{"compound": "WSSe", "space_group": "P3̄m1", "system": "2D sheet, N = 2 layers", "method": "LDA", "ionization potential [eV]": 4.74}
{"compound": "YNbO₄ (yttrium orthoniobate)", "space_group": "P2/c", "system": "(010)-oriented surface, 10.8 Å thin film", "method": "PBEsol", "computed VBM–CBM gap [eV]": 3.18, "measured": "bulk YNbO4 (C2/c): band gap = 4.4 eV (transmittance)"}